{"formula": "CrAs2", "sg": "P6_3/mmc", "xc": "hybrid DFT (HSE06)", "cell volume per atom [Å³ per atom]": 17}
{"formula": "Al3GaN3As", "sg": "Cm", "case": "under an applied pressure of 4 GPa", "xc": "SevenNet-0 (machine-learned potential)", "cell volume per atom [Å³ per atom]": 13}
{"formula": "Sn4Ni2Pd", "sg": "R-3m", "case": "under an applied pressure of 12 GPa", "xc": "hybrid DFT (HSE06)", "cell volume per atom [Å³ per atom]": 17}
{"formula": "Sr2Li3NaS4", "sg": "Cm", "xc": "DFT (r2SCAN)", "cell volume per atom [Å³ per atom]": 22}
{"formula": "AlZr2", "sg": "Amm2", "xc": "DFT (r2SCAN)", "cell volume per atom [Å³ per atom]": 21}
{"formula": "Al2BP2As", "sg": "P3m1", "case": "+1% biaxial strain in the (0001) plane", "xc": "PET-MAD-S 1.6+D3(BJ) (machine-learned potential)", "cell volume per atom [Å³ per atom]": 18}
{"formula": "Cu4ZrIn", "sg": "F-43m", "xc": "hybrid DFT (HSE06)", "cell volume per atom [Å³ per atom]": 15}
{"formula": "Nb5Fe", "sg": "P4/mmm", "case": "+1.6% biaxial strain in the (001) plane", "xc": "HISS", "cell volume per atom [Å³ per atom]": 17}
{"formula": "ZnHg4Se4Te", "sg": "Imm2", "xc": "MACE-MPA-0 (machine-learned potential)", "cell volume per atom [Å³ per atom]": 31}
{"formula": "Na2K2SiO4", "sg": "C2/m", "xc": "PET-OMat-S (machine-learned potential)", "cell volume per atom [Å³ per atom]": 14}
{"formula": "NiKF2Cl2", "sg": "P4/mmm", "xc": "PET-OMat-S (machine-learned potential)", "cell volume per atom [Å³ per atom]": 20}
{"formula": "TiAgCuFr2S4", "sg": "C222", "case": "uniaxially strained by -2% along [010]", "xc": "SCAN+rVV10", "cell volume per atom [Å³ per atom]": 26}
{"formula": "SnAg2MgS4", "sg": "P-42m", "case": "-1% (001) biaxial strain", "xc": "hybrid DFT (HSE06)", "cell volume per atom [Å³ per atom]": 24}
{"formula": "Al3BP3As", "sg": "Pmm2", "case": "+0.5% (001) biaxial strain", "xc": "DFT (r2SCAN)", "cell volume per atom [Å³ per atom]": 19}
{"formula": "Al2B3N5", "sg": "I-4m2", "case": "+2% (100) biaxial strain", "xc": "hybrid DFT (HSE06)", "cell volume per atom [Å³ per atom]": 8}
{"formula": "cadmoselite (CdSe)", "xc": "PET-MAD-S 1.6+D3(BJ) (machine-learned potential)", "cell volume per atom [Å³ per atom]": 28, "measured": "volume = 28.05 Å³/atom (diffraction)"}
{"formula": "Rb4SeTe", "sg": "R-3m", "case": "-3.6% (11-20) biaxial strain", "xc": "vdW-DF3-opt1", "cell volume per atom [Å³ per atom]": 44}
{"formula": "ThCs2Br5I", "sg": "I4mm", "xc": "DFT-PBEsol", "cell volume per atom [Å³ per atom]": 40}
{"formula": "SrIn2O4", "sg": "Pnma", "case": "+2.4% uniaxial strain along [001]", "xc": "DFT (r2SCAN)", "cell volume per atom [Å³ per atom]": 13, "measured": "unstrained SrIn2O4 (Pnma): volume = 13.10 Å³/atom (diffraction)"}
{"formula": "Al2CuNiIr2Ti2", "sg": "P-4m2", "xc": "DFT (LDA)", "cell volume per atom [Å³ per atom]": 13}
{"formula": "Mg2Li2Sr3P4", "sg": "P-3m1", "xc": "DFT (LDA)", "cell volume per atom [Å³ per atom]": 21}
{"formula": "GaBNAs", "sg": "P-6m2", "case": "-2% (0001) biaxial strain", "xc": "HSE06+D3", "cell volume per atom [Å³ per atom]": 16}
{"formula": "Al5AsSb4", "sg": "R3m", "case": "under an applied pressure of 6 GPa", "xc": "PET-MAD-S 1.6 (machine-learned potential)", "cell volume per atom [Å³ per atom]": 26}
{"formula": "PbCa2SrSe4", "sg": "P2/m", "xc": "PET-MAD-S 1.6 (machine-learned potential)", "cell volume per atom [Å³ per atom]": 28}
{"formula": "AlW", "sg": "P4/nmm", "xc": "PET-OMAD-S (machine-learned potential)", "cell volume per atom [Å³ per atom]": 15}
{"formula": "InCrHf2", "sg": "Cmmm", "xc": "hybrid DFT (HSE06)", "cell volume per atom [Å³ per atom]": 19}
{"formula": "Zn2KBS3Cl2", "sg": "R32", "xc": "r2SCAN+D3(BJ)-ATM", "cell volume per atom [Å³ per atom]": 23}
{"formula": "Ba3BeN2O", "sg": "P4/mmm", "xc": "SevenNet-0 (machine-learned potential)", "cell volume per atom [Å³ per atom]": 21}
{"formula": "Ti3MoSi2", "sg": "Fmm2", "xc": "hybrid DFT (HSE06)", "cell volume per atom [Å³ per atom]": 15}
{"formula": "In3GaAlP5", "sg": "Cm", "case": "at 6 GPa", "xc": "DFT (r2SCAN)", "cell volume per atom [Å³ per atom]": 22}
{"formula": "PdPtHf4", "sg": "P4/mmm", "case": "uniaxially strained by +1.2% along [001]", "xc": "DFT-PBEsol", "cell volume per atom [Å³ per atom]": 19}
{"formula": "ZrAl2", "sg": "P6/mmm", "xc": "mBEEF", "cell volume per atom [Å³ per atom]": 18}